Simulation summary

compound, space group, system, method, remark, result, experiment
orthorhombic CoNiSi2(010) slab, "Pmn21, #31", 5.1 Å thick, DFT-LDA, -, mean distance to the nearest neighbour 2.239 Å; distance between the film's outermost nuclei 4.264 Å; shortest distance between two atoms 2.232 Å, -
Pt3GeSi, Cmcm, "Sb substituting for Ge, 1 in 6", GGA-PBE, -, substitution energy 0.6 eV, -
orthorhombic Ta2W(100) slab, "Fmmm, #69", 8.1 Å thick, GGA-PBE, -, density of states within about 0.2 eV of the Fermi level 0.927 states/eV per atom, -
tetragonal ordered Zr0.75Ti0.25O2, "I-42m, #121", -, GGA-PBE, -, mean electron mass 2.80 electron masses, -
hexagonal Mg2Zr3O8, "P63mc, #186", "neutral point defect Zr_{Mg} (4-fold site), 26-site supercell, all Δμ = 0 relative to the elemental phases", MACE-MPA-0 (machine-learned potential), -, defect formation energy -0.3 eV, -
orthorhombic Ta3CN2(010) slab, "Imm2, #44", 9.0 Å thick, r²SCAN, -, work function 4.7 eV, -
monoclinic Na4B2O5, "C2/c, #15", -, MACE-MPA-0 (machine-learned potential), -, energy of formation -2.2 eV per atom, -
trigonal Ga2CS, "P3m1, #156", "point defect Si_{Ga} (3-fold site), biaxially strained by +2% in the ordered crystal's own (0001) plane, 1 out of 18", GGA-PBE, doubtful, net spin moment of the cell 0.200 μB; largest spin moment on one atom 0.009 μB, -
triclinic NbVO5, "P1, #1", "neutral point defect Vac_{O} (next to 2 Nb and 1 V), 28-atom simulation cell", GGA-PBE, -, mean outward shift of the defect site's first shell of neighbours -0.006 Å; largest shift of a host atom 2.467 Å, -
2H-NbS2, -, "2D sheet, layer number N = 1", PBE+D3(BJ), -, work function 6.0 eV, -
La2Ti2O7, Cmc21, "neutral F interstitial, 44-atom cell", GGA-PBE, -, largest shift of a host atom 0.870 Å, -
cubic Zr3SiO8, "P-43m, #215", "point defect Ga_{Si}, 1 out of 4", PBE+U, -, net spin moment of the cell 0.993 μB; largest spin moment on one atom 0.043 μB, -
K4Mg4SbAs3, I4mm, -, GGA-PBEsol, -, mean electron mass 0.14 electron masses, -
tetragonal TiWRuCu(110) slab, "P4mm, #99", 6.6 Å thick, GGA-PBEsol, -, mean distance to the nearest neighbour 2.528 Å; distance between the film's outermost nuclei 4.650 Å; shortest distance between two atoms 2.477 Å, -
MgCl2, Pmma, "sheet, 3 layers", rev-vdW-DF2, -, hole mass (harmonic mean over directions) 1.068 m_e, -
orthorhombic GeAsSe, "Pnna, #52", "2D sheet, layer number N = 1", DFT-LDA, doubtful: it includes the strain energy of another functional's geometry, energy of formation 0.0 eV per atom, -
tetragonal CaMoO4(001) slab, "I41/a, #88", 5.5 Å thick, r²SCAN, -, ionization potential 7.7 eV, -
monoclinic Hf3ZrSSe7, "Cm, #8", "2D sheet, 2 ML", PBE+D3(BJ), -, calculated smallest direct gap 0.399 eV, -
orthorhombic Bi2Se2IBr, "Pmn21, #31", -, GGA-PBEsol, doubtful: the cell and its end members may not have kept one structure, energy of mixing from BiSeI and BiSeBr in the Pnma structure 3.249 meV/atom, -
tetragonal PtAl(110) slab, "P4/mmm, #123", 13.7 Å thick, GGA-PBEsol, -, density of states within about 0.2 eV of the Fermi level 0.334 states/eV per atom, -
orthorhombic TlAg2I3, "Cmcm, #63", "point defect Cl_{I} (2-fold site), 1 out of 12", GGA-PBEsol, -, lattice constant a 10.48 Å; lattice constant b 14.04 Å; lattice constant c 5.626 Å; mean distance from the doped site to its 2 nearest neighbours 2.528 Å; change in volume per atom -0.977 %, -
orthorhombic ordered AlP0.5As0.5(100) slab, "Pmn21, #31", 7.9 Å thick, rSCAN, -, electron affinity 4.4 eV, -
tetragonal NbMoRu2, "P4/mmm, #123", "vanadium substituting for niobium, 1 out of 8", GGA-PBEsol, -, lattice constant a 2.825 Å; lattice constant c 7.403 Å; mean distance from the doped site to its 12 nearest neighbours 2.727 Å; change in volume per atom -0.905 %, -
B1 KF(001) slab, -, 10.6 Å thick, HSE, -, calculated smallest direct gap 6.723 eV, bulk KF (Fm-3m): band gap 10.8 eV
3C-GeC, -, "neutral point defect Li_{i}, 32-atom simulation cell, C-rich chemical potentials", DFT-LDA, doubtful: it includes the strain energy of another functional's geometry, defect formation energy 1.7 eV, -
FeB-type HfSi, "Pnma, #62", "neutral point defect B_{i}, 32-atom simulation cell", GGA-PBEsol, -, density of states within about 0.4 eV of the Fermi level 0.315 states/eV per atom, -
BN, P-6m2, "sheet, 1 layer", MS2, -, mean electron mass 0.95 electron masses, -
trigonal MgZn2O3, "P3m1, #156", "neutral point defect Zn_{i}, +0.75% biaxial strain in the (0001) plane (cubic {111}), 24-atom supercell, referenced to the pure elements", PBE+D3(BJ), doubtful: it includes the strain energy of another functional's geometry, defect formation energy 3.7 eV, -
Bi4SeS5, Pm, -, SevenNet-l3i5+D3(BJ) (machine-learned potential), -, bulk modulus 37 GPa, -
monoclinic H4CoO2Cl2, "C2/m, #12", "point defect Te_{Cl}, 25% Te-doped", HSE, doubtful, calculated widest gap near the Fermi level 1.347 eV, -
YScN2, P3m1, "Zr substituting for Y (site 2 of 3), 11.1% Zr", DFT-LDA, -, calculated gap between filled and empty levels 0.000 eV, -
orthorhombic TaWN2(100) slab, "Imm2, #44", 4.3 Å thick, r²SCAN, -, calculated band gap 0.0 eV, -